Computed values

GaSeO [P1] was studied in MACE-MPA-0 (machine-learned potential) (remark: doubtful), where its heat of formation equals -1.15 eV/atom.
ordered Ta0.5Nb0.5S4 [P422] was studied in PBEsol, where its DOS within ~0.2 eV of EF equals 0.221 states/eV per atom.
Within PBEsol, Sn2Zn3Te2O3 [P1] (remark: doubtful) is found to have an electron effective mass of 0.24 m_0.
AuAgSn4 [Fd-3m] was studied in PBEsol, where its DOS within ~0.4 eV of EF equals 0.469 states/eV per atom and its relative energy E_rel (reference: P4/mmm ordering) equals -0.061 meV atom⁻¹.
Within LDA, elemental gallium [R-3m] (-2.25% biaxial (0001) strain at constant perpendicular cell length) is found to have a DOS within ~0.4 eV of EF of 0.249 states/eV per atom.
Within TM, Ta3V3N10 [Amm2] ((001) plane strained biaxially by -0.5%) is found to have a direction-averaged hole mass mh (harmonic mean) of 0.400 m_0.
When unstrained LaBi2O4Cl (P21/c) is measured, the band gap is 2.79 eV (powder, optical absorption edge). LaBi2O4Cl [P4/mmm] ((001) plane strained biaxially by -0.5%) was studied in r2SCAN, where its calculated energy band gap equals 1.71 eV.
Within r2SCAN, SrBi2SnO6 [R3] (remark: doubtful) is found to have a direction-averaged hole mass mh (harmonic mean) of 8.668 m_0.
Within r2SCAN, ZrTaNb [P3m1] ((0001) plane strained biaxially by -1.2%) is found to have a unit-cell edge length a of 4.698 Å, a c-axis length of 3.024 Å, a density of 10.49 g/cm^3, an average nearest-neighbor distance of 2.845 Å, a smallest first-neighbour distance of niobium of 2.820 Å and a d_max from Nb to its first coordination shell of 3.024 Å.
Hg3Sn3S2Te4 [P4mm] (in the unit cell of Pb3Sn3S2Te4) was studied in r2SCAN, where its DOS within ~0.4 eV of EF equals 0.377 states/eV per atom.
Within HSE06, a two-dimensional structure of TiSn3Se8 (uniaxially strained in-plane by +1.5%, normal to a shortest lattice vector, remaining dimensions unchanged) is found to have a calculated energy band gap of 0.54 eV.
HfPtGe [Pnma] ((010) plane strained biaxially by +1%) was studied in HSE12s, where its calculated energy band gap equals 0.00 eV.
Zr6AgSn [Pm-3] was studied in PET-OMAD-S (machine-learned potential), where its compression modulus equals 100 GPa.
ordered Mg0.4Hg0.6S [I-4m2] was studied in TASK, where its calculated energy band gap equals 1.71 eV.
Within MACE-MPA-0 (machine-learned potential), IrSi2 [C2/m] is found to have a V/N of 14.7 Å3/atom.
Within HSE06, MnAg3Se4 [I-42m] (spins ferromagnetic) is found to have a net spin moment of 0.25 μB per atom.
Ti5Ta [P-62m] was studied in HSE06, where its C33 equals 262.4 GPa, its C44 equals 47.61 GPa, its isotropic Poisson ratio (VRH) equals 0.351, its polycrystalline longitudinal elastic wave velocity vl equals 5.461 km s⁻¹, its aggregate shear-wave velocity VS equals 2.617 km s⁻¹ and its Debye temperature ΘD from the average sound velocity equals 338.1 K.
Within LDA, NbCo2NiSi5 [P3m1] is found to have a DOS within ~0.2 eV of EF of 0.243 states/eV per atom.
Within HSEsol, cobalt phosphoselenide [P2_1/c] is found to have a calculated minimum direct band gap of 1.477 eV.
Within rev-vdW-DF2, beta-PbO [Pbcm] (+1.6% uniaxial strain along [001], other dimensions held) (remark: doubtful) is found to have a direction-averaged hole mass mh (harmonic mean) of 2.107 m_0.
Within HSE06, SmLa2O4Cl [P4/mmm] is found to have a calculated energy band gap of 0.00 eV.
Within MACE-MPA-0 (machine-learned potential), Ti6IrGa2 [P-62m] is found to have a V/N of 16.5 Å3/atom.
AgAu3Bi4O8 [Imm2] was studied in MACE-MPA-0 (machine-learned potential), where its modulus of rigidity (Hill average) equals 16.25 GPa, its E_Hill equals 43.94 GPa, its isotropic Poisson ratio (VRH) equals 0.352, its polycrystalline longitudinal elastic wave velocity vl equals 2.767 km s⁻¹, its aggregate shear-wave velocity VS equals 1.322 km s⁻¹ and its Debye temperature ΘD from the average sound velocity equals 167.2 K.
TlInAl2Po4 [I422] was studied in rSCAN, where its calculated energy band gap equals 0.15 eV.